formula & symmetry & case & theory & remark & result & observed \\
\hline
Sn$_{3}$SSe$_{2}$ & P-3m1 & neutral tin-site vacancy (next to 6 Se), 24-atom simulation cell, with respect to the elemental phases & DFT-PBEsol & doubtful & defect formation energy 1.00 eV & - \\
MnPdSi & P-62m & - & DFT-r2SCAN & - & energy of formation -0.54 eV/atom & - \\
Ga$_{3}$AlN$_{4}$ & Cm & (010) facet, 6.3 Å thick & DFT (LDA) & doubtful: it includes the strain energy of another functional's geometry & surface energy 2.13 J/m2 & - \\
beta-Y2Si2O7 & C2/m & neutral Y interstitial, 33-atom cell & DFT-PBEsol & - & calculated widest gap near the Fermi level 3.893 eV; calculated gap between filled and empty levels 0.000 eV & - \\
SnGeSi$_{8}$C$_{10}$ & Pm & - & vdW-DF-cx & doubtful: it includes the strain energy of another functional's geometry & energy of formation -0.06 eV/atom & - \\
2H-GaP & - & (11-20) facet, 5.8 Å thick & HSE06@PBE & - & calculated band gap 1.81 eV & GaP (P63mc): band gap = 2.19 eV (nanostructure, film, 10 K, photoluminescence excitation) \\
O1-LiTiS$_{2}$ & - & (10-10) facet, 8.8 Å thick & DFT-PBE & - & density of states within about 0.2 eV of the Fermi level 0.434 states/eV per atom & - \\
Al$_{2}$S$_{3}$ & R-3c & (10-10) facet, 5.2 Å thick & DFT-r2SCAN & - & ionization energy 6.99 eV & - \\
Ti$_{2}$NbTa$_{2}$C$_{5}$ & R3m & nitrogen dopant on a carbon site (next to 3 Nb and 3 Ta), 20% N substitution & DFT (LDA) & doubtful: the average over energy may be far from the value at the Fermi level itself, and can even change the other way & density of states within about 0.4 eV of the Fermi level 0.326 states/eV per atom & - \\
CaAlAs & P3m1 & (11-20) surface, 5.9 Å film & DFT (LDA) & doubtful: it includes the strain energy of another functional's geometry & surface energy 0.87 J/m2 & - \\
Zr3CN & R-3 & neutral O interstitial, 30-atom cell & DFT-PBEsol & - & largest shift of a host atom 0.078 Å & - \\
Pb3Sn2Se3S2 & Cm & - & DFT-PBEsol & - & energy of mixing from Pb3Sn2S5 and Pb3Sn2Se5 in the C2/m structure 5.371 meV/atom & - \\
ScZnAlO$_{4}$ & R3m & - & DFT (LDA) & - & elastic constant C33 327.5 GPa; elastic constant C44 63.45 GPa & - \\
SnGe$_{4}$Se$_{2}$Te$_{3}$ & Cm & bismuth dopant on a selenium site (site 2 of 2), 1 in every 6 substituted & DFT-PBEsol & - & lattice constant a 7.379 Å; lattice constant b 4.113 Å; lattice constant c 16.99 Å; mean distance from the doped site to its 6 nearest neighbours 2.931 Å; change in volume per atom 1.035 % & - \\
Au & - & (111)-oriented film, approximately 12 Å thick & DFT-r2SCAN & doubtful & work function 5.11 eV & - \\
Hf$_{2}$ZrSe$_{3}$Te$_{3}$ & Cm & freestanding sheet, 1 ML & PBE+D3(BJ) & - & mean distance to the nearest neighbour 2.737 Å; height between the outermost atoms 3.730 Å; lattice constant a 3.817 Å; lattice constant b 19.89 Å & - \\
rutile SnO2 & P42/mnm & - & PW91 & doubtful: it includes the strain energy of another functional's geometry & energy of formation -1.67 eV/atom & formation enthalpy = -577.6 kJ/mol (tetragonal, 298.15 K) \\
GaS & R-3m & sheet, 1 layer & PBE+D3(BJ) & - & ionization energy 6.28 eV & GaS (P63/mmc): ionisation energy = 6.5 eV (ultraviolet photoemission in ultrahigh vacuum) \\
L10 FeNi & - & (110) facet, 7.0 Å thick & DFT-PBEsol & - & work function 4.76 eV & - \\
SnGeSi & C2/m & (001) surface, 16.0 Å film, hydrogen-capped & DFT-HSE06 & - & calculated smallest direct gap 1.399 eV & - \\
MnCoPb & P6$_{3}$/mmc & (11-20) facet, 9.0 Å thick & DFT-PBE & - & density of states within about 0.2 eV of the Fermi level 1.034 states/eV per atom; spin polarisation near the Fermi level -28.66 %; largest spin moment on one atom 3.498 μB & - \\
Hf$_{6}$ZrInN$_{8}$ & Fm-3m & - & DFT-PBEsol & - & density of states within about 0.4 eV of the Fermi level 0.300 states/eV per atom; energy of mixing from Hf3ZrN4 and Hf3InN4 in the Pm-3m structure 25.81 meV/atom & - \\
AlCu & P-6m2 & neutral boron interstitial defect, 36 atoms/cell & DFT-PBE & - & density of states within about 0.4 eV of the Fermi level 0.272 states/eV per atom & - \\
Sr$_{3}$In & Fm-3m & - & DFT-PBE & - & lattice constant a 8.663 Å; density 3.859 g/cm³; mean distance to the nearest neighbour 3.751 Å; mean distance from Sr to its 8 nearest neighbours 3.751 Å & - \\
ZrSiC$_{2}$ & R3m & (11-20) facet, 6.6 Å thick & DFT (LDA) & - & electron affinity 3.19 eV & - \\
L10 NiCu & P4/mmm & (110) surface, 14.0 Å film & PW91 & doubtful: it includes the strain energy of another functional's geometry & surface energy 1.84 J/m2 & - \\
Hg$_{2}$SeTe & P3m1 & (11-20) facet, 6.6 Å thick & PBE+D3(BJ) & doubtful: it includes the strain energy of another functional's geometry & surface energy 0.25 J/m2 & - \\
InGaAl4N6 & R3 & - & DFT-r2SCAN & doubtful: it includes the strain energy of another functional's geometry & energy of mixing from GaAl2N3 and InAl2N3 in the R3 structure -1.729 meV/atom & - \\
Y$_{3}$NiPd$_{2}$Al$_{3}$ & P-6 & - & revPBE & doubtful: it includes the strain energy of another functional's geometry & energy of formation -0.76 eV/atom & - \\
Cu3O4 & Fd-3m & - & DFT-PBE & - & calculated band gap 0.00 eV & - \\
WMoN$_{2}$ & P3m1 & (11-20) facet, 4.4 Å thick & DFT-PBEsol & - & density of states within about 0.2 eV of the Fermi level 0.427 states/eV per atom & - \\
NaTh$_{3}$ & Pm-3m & neutral thorium self-interstitial, 32-atom simulation cell, Na-rich chemical potentials & DFT-r2SCAN & doubtful & defect formation energy 0.35 eV & - \\